We ran r²SCAN+rVV10 on S5SbSe (space group #1) and found that its atomic volume is 28.3 Å^3/atom.

When Ge2Mn6Sn4Y (space group #191) is calculated with r²SCAN, the atomic volume is 17.9 Å^3/atom.

In the lab, LaZn (Pm-3m) shows a volume of 26.37 Å³/atom (diffraction). We ran r²SCAN+rVV10 on CsCl-type LaZn (space group #221) and found that its atomic volume is 26.0 Å^3/atom.

We ran r²SCAN+rVV10 on Ag3As2CsK2 (space group #166) and found that its atomic volume is 28.2 Å^3/atom.

We ran r²SCAN on Ir3Ti4W (space group #229) and found that its atomic volume is 15.0 Å^3/atom.

We ran r²SCAN+rVV10 on AlMnTh (space group #74) and found that its atomic volume is 20.7 Å^3/atom.

When Lu3O7Sb (space group #63) is calculated with r²SCAN, the atomic volume is 12.6 Å^3/atom.

When O2PbPr2 (space group #139) is calculated with r²SCAN, the atomic volume is 23.7 Å^3/atom.

Experiment gives MgIr2 (P63/mmc) a volume of 16.17 Å³/atom (diffraction). We ran PBEsol on MgIr2 (space group P63/mmc) and found that its atomic volume is 16.0 Å^3/atom.

When CaMg4Sn2 (space group P42/mnm) is calculated with r²SCAN, the atomic volume is 25.3 Å^3/atom.

In experiments on Ni3Te2 (P21/m), the volume is 17.41 Å³/atom (diffraction). When Ni3Te2 (space group P21/m) is calculated with r²SCAN+rVV10, the atomic volume is 17.0 Å^3/atom.

When SSbSm (space group #129) is calculated with r²SCAN, the atomic volume is 24.8 Å^3/atom.

In the lab, Bi2(SeO3)3 (P21/c) shows a volume of 15.25 Å³/atom (293 K, diffraction). We ran r²SCAN+rVV10 on bismuth(III) selenite (space group #14) and found that its atomic volume is 15.0 Å^3/atom.

When Hg2Se4Si (space group #121) is calculated with HSE06, the atomic volume is 28.3 Å^3/atom.

Experiment gives B2Rh2Sr (Fddd) a volume of 15.02 Å³/atom (diffraction). We ran r²SCAN on B2Rh2Sr (space group #139) and found that its atomic volume is 16.0 Å^3/atom.

Experimentally, MgTe (P63mc) has a volume of 32.42 Å³/atom (diffraction). We ran r²SCAN+rVV10 on wurtzite magnesium telluride and found that its atomic volume is 33.5 Å^3/atom.

When Ba2O8Sn3 (space group #12) is calculated with r²SCAN+rVV10, the atomic volume is 16.0 Å^3/atom.

When ScTc (space group #51) is calculated with r²SCAN, the atomic volume is 17.1 Å^3/atom.

As measured, Mn2Ti (P63/mmc) has a volume of 13.38 Å³/atom (diffraction). When C14 Mn2Ti is calculated with r²SCAN, the atomic volume is 14.2 Å^3/atom.

When HfO4Zn2 (space group #91) is calculated with B3LYP, the atomic volume is 12.1 Å^3/atom.

When Ni2Sc6Sn (space group #71) is calculated with r²SCAN, the atomic volume is 20.5 Å^3/atom.

When TiNBr (Pmmn) is measured, the volume is 18.26 Å³/atom (diffraction). When α-TiNBr (space group Pmmn) is calculated with r²SCAN+D4, the atomic volume is 18.4 Å^3/atom.

Experiment gives ScGa3 (Pm-3m) a volume of 17.17 Å³/atom (diffraction). We ran r²SCAN on L12 ScGa3 (space group Pm-3m) and found that its atomic volume is 16.9 Å^3/atom.

We ran HSE06 on CuGeNO (space group #26) and found that its atomic volume is 13.5 Å^3/atom.